Simulation summary

Mg2PbO4 in Fd-3m by DFT-LDA => calculated band gap 1.20 eV
stishovite (silica), (001) surface, 8.1 Å thin film by DFT (PBE) => calculated band gap 2.48 eV; vs observed: bulk SiO2 (P42/mnm): optical gap 8.75 eV (single crystal, 290 K, optical absorption threshold)
PbSrNb2O6 in I-42m, (100) surface, 8.6 Å film by DFT (PBE) => calculated band gap 0.00 eV
spinel magnesium indium oxide by DFT (r2SCAN) => calculated band gap 2.60 eV
K2NiF4-type barium orthostannate by DFT (r2SCAN) => calculated band gap 3.42 eV
rhombohedral Na2Li2TaNb3O12 in R3, rhombohedral by DFT (PBE) => calculated band gap 3.23 eV
cubic Hg4SeS3 in P-43m, cubic by PBEsol0 => calculated band gap 0.77 eV
monoclinic GaAlO3 in C2/m, (001) surface, 16.7 Å film by HSE06@PBE => calculated band gap 3.73 eV; vs observed: GaAlO3 (alloy, R-3c): band gap 6.45 eV (film, XPS energy-loss onset)
cubic Zn4TeS3 in P-43m, cubic by hybrid DFT (HSE06) => calculated band gap 2.25 eV
monoclinic Cu2WS2Se2 in P2, monoclinic, 2D sheet, 2-layer stack by PBE+D3(BJ) => calculated band gap 1.29 eV
rhombohedral In2Al3P3As2 in R3m, rhombohedral by HSEsol => calculated band gap 1.98 eV
cubic KNaZn2F6 in Fm-3m, cubic by DFT-LDA => calculated band gap 3.25 eV
monoclinic BiSbSeTe2 in P2/m, monoclinic by PBE+D3(BJ) => calculated band gap 0.00 eV
hexagonal Mn3Ir in P6_3/mmc, hexagonal by vdW-DF-cx => calculated band gap 0.00 eV; vs observed: Mn3Ir (L12 (AuCu3 type), Pm-3m): band gap 0 eV (metallic, no gap)
Sn2SSe3 in Pm by GLLB-SC => calculated band gap 1.20 eV
monoclinic InGaN2 in Cm, monoclinic by LAK => calculated band gap 1.19 eV; vs observed: In0.5Ga0.5N (alloy, wurtzite, P63mc): band gap 1.75 eV (film, 295 K, optical absorption)